Calculated properties

SnGeSi2O8 (Pmmm)
functional: r2SCAN meta-GGA
electron band mass: 0.31 mₑ

ScNbZr2H6 (Amm2), at 1.5 GPa
functional: rVV10
electronic density of states near the Fermi level (within about 0.2 eV): 0.555 states/eV per atom

KF (Fm3̄m), uniaxially strained by +1% along [001]
functional: r2SCAN+D3(BJ)-ATM
V/N: 18.7 Å³/atom
measured: unstrained KF (Fm-3m): volume = 19.11 Å³/atom (diffraction)

Ti₂N₂O (Cmc2₁), uniaxially strained by +2% along [100]
functional: DFT (PBEsol)
cell parameter a: 10.22 Å
lattice parameter b: 5.918 Å
cell parameter along the c axis: 5.387 Å
theoretical density: 2.847 g/cc
mean distance to the closest neighbouring atom: 1.849 Å
shortest Ti–neighbor distance in the first coordination shell: 1.821 Å

CuSbS₂ (R3m), under an applied pressure of 2 GPa
functional: r2SCAN meta-GGA
relative volume change: -3.643 %

As₅P₃O₁₂ (P1)
functional: DFT-LDA
ΔEf: -1.44 eV per atom

Mo₅Ti₃CN₇ (Cm), biaxial ε∥ = +3.6%, (010) plane
functional: DFT (PBE)
maximum first-shell Ti–neighbour separation r_max: 2.251 Å
lattice strain perpendicular to the (010) planes: -2.211 %

MoW₂Ta (C2/m), C2/m atomic arrangement with 67% mixed pairs
functional: DFT (PBEsol)
remark: doubtful
electronic density of states near the Fermi level (within about 0.4 eV): 0.435 states/eV per atom